Simulation summary

formula & space group & method & result & experimental value \\
\hline
tetragonal Ca2Au2Pb & P4/mbm, No. 127 & DFT (PBE) & E_form -0.71 eV atom⁻¹ & - \\
hexagonal MgRh6As4 & P-6m2, No. 187 & r2SCAN meta-GGA & E_form -0.46 eV atom⁻¹ & - \\
rhombohedral Cs3LuBr6 & R-3c, No. 167 & r2SCAN meta-GGA & E_form -2.12 eV atom⁻¹ & - \\
rock-salt RbI & - & HSE06 hybrid DFT & theoretical direct gap Eg^dir 4.84 eV & band gap 6.1 eV (rocksalt) \\
hexagonal ZnTe & P6422, No. 181 & DFT (PBE) & volume 26.6 Å3/atom & ZnTe (F-43m): volume 28.22 Å³/atom (diffraction) \\
orthorhombic AuCl & Cmcm, No. 63 & r2SCAN+D4 & E_form -0.26 eV atom⁻¹ & AuCl (I41/amd): formation enthalpy -35 kJ/mol, or -0.18 eV/atom (298 K, thermochemical tables) \\
trigonal GaTeCl & P3m1, No. 156 & r2SCAN+rVV10 & volume 30.6 Å3/atom & GaTeCl (Pnnm): volume 28.80 Å³/atom (diffraction) \\
monoclinic BaCu2GeSe4 & P2/c, No. 13 & r2SCAN meta-GGA & E_form -0.72 eV atom⁻¹ & - \\
cubic VO & Pm-3m, No. 221 & r2SCAN meta-GGA & theoretical density 5.62 g/cm³; energy of cohesion 5.95 eV atom⁻¹; total DOS at the Fermi energy 0.488 per eV per atom & VO (cubic, Fm-3m): cohesive energy 6.1555 eV per atom (0 K); VO (rock-salt, Fm-3m): density 5.758 g/cm³ (287 K) \\
orthorhombic CsK2Lu3O6 & Cmcm, No. 63 & HSE06 hybrid DFT & E_form -2.76 eV atom⁻¹ & - \\
orthorhombic K2AgCuO4 & Immm, No. 71 & r2SCAN meta-GGA & volume 18.1 Å3/atom & - \\
rhombohedral Na3MgSbTe & R3m, No. 160 & an optimally tuned hybrid with spin-orbit coupling & theoretical band gap Eg 2.24 eV & - \\